- 3R-WS2, free-standing 2D crystal, number of layers: 1: r2SCAN+rVV10 VBM depth below vacuum 5.89 eV [measured: WS2 (R3m): ionisation energy = 5.74 eV (film, 1 layer)]
- CoAl, (110)-oriented film, ~8 Å thick, outermost Al replaced by Pt: DFT-PBEsol DOS near E_F (about ±0.2 eV) 1.124 states/eV per atom, spin polarization P close to the Fermi level -52.88 %, maximum local spin moment 1.435 μ_B